indium gallium zinc oxide (space group No. 160), +3.38% [0001]/[1-100] shear strain / PBEsol / energy relative to the unstrained cell: 2.513 meV/atom / shear stress: 2.017 GPa
NaAsSe2 (space group No. 166) / PBE / electron effective mass: 0.15 m_e
La2YAlO6 (space group No. 38) / MACE-MPA-0 (machine-learned potential) (remark: without LO-TO splitting) / highest zone-center phonon: 698 cm-1
1T-hafnium(IV) sulfide, (0001) in-plane biaxial strain of +3% / PBE+D3(BJ) (remark: without LO-TO splitting) / highest zone-center phonon: 317 cm-1 [expt.: unstrained HfS2 (P-3m1): highest zone-centre phonon = 336 cm⁻¹ (single crystal, Raman scattering)]
In3Ga2AlP6 (space group No. 156) / PET-OMat-S (machine-learned potential) / formation energy: -0.33 eV/atom
Ba3Mo2O7 (space group No. 139) / PET-OMAD-S (machine-learned potential) / lowest optical phonon at the zone centre (negative if imaginary): 74.26 cm⁻¹
InBN2 (space group P-4m2) / PET-OMAD-S (machine-learned potential) (remark: without LO-TO splitting) / highest zone-center phonon: 890 cm-1
MnNiInSn (space group No. 216) / AM05 / calculated band gap: 0.00 eV
KLaTiNbO6 (space group F-43m) / PBEsol / density of states within about 0.2 eV of the Fermi level: 0.209 states/eV per atom
iron tetrapolyvanadate (space group No. 69) / PBE+U / volume: 12.5 Å³/atom [expt.: Fe2V4O13 (P21/c): volume = 14.63 Å³/atom (153 K, diffraction)]
Zr3Ge3N8 (space group No. 146), (0001) in-plane biaxial strain of +2.4% / HSE06@PBE / calculated smallest direct gap: 2.179 eV
Pb2SnSe2Te (space group I4/mmm) / MACE-MPA-0 (machine-learned potential) / volume: 31.0 Å³/atom
In2AlP2As (space group No. 156) / PBE / volume: 25.4 Å³/atom
Mn4CoPtNi2 (space group No. 99) / PBE / density: 9.444 g/cm³ / mean distance to the nearest neighbour: 2.541 Å / lattice constant a: 2.961 Å / lattice constant c: 11.85 Å / mean distance from the Mn site to its first shell of neighbours: 2.609 Å
ordered Sn0.5Si0.5C (space group No. 156) / PBEsol / static dielectric constant: 12.0
ZrSiO4 (space group I41/amd), -4.5% uniaxial strain along [110], other dimensions held / r2SCAN (remark: without LO-TO splitting) / highest zone-center phonon: 1068 cm-1 [expt.: unstrained ZrSiO4 (zircon, tetragonal, I41/amd): highest zone-centre phonon = 1008 cm⁻¹ (Raman spectroscopy)]
SrLaCoO4 (space group No. 63) / PBE / density of states within about 0.4 eV of the Fermi level: 0.404 states/eV per atom / spin polarisation near the Fermi level: -56.03 %
TiWIrCu (space group No. 99) / LDA / density of states within about 0.2 eV of the Fermi level: 0.803 states/eV per atom / mean Fermi velocity: 2.269 10⁵ m/s
W2CoNi (space group No. 47) / PET-OMat-S (machine-learned potential) / formation energy: 0.06 eV/atom
tungsten monophosphide (space group No. 109) / PET-OMat-S (machine-learned potential) / formation energy: -0.37 eV/atom
Mg3SSe2 (space group No. 119) / PBEsol / bulk modulus: 51 GPa
ZrSiN2O (space group No. 9) / SevenNet-l3i5 (machine-learned potential) / formation energy: -1.80 eV/atom
YCu4Al8 (space group No. 139), (100) in-plane biaxial strain of -1% / PBE (remark: doubtful) / strain normal to the (100) plane: 0.635 %
MgCdBr4, sheet / PBEsol / lowest optical phonon at the zone centre (negative if imaginary): 57.78 cm⁻¹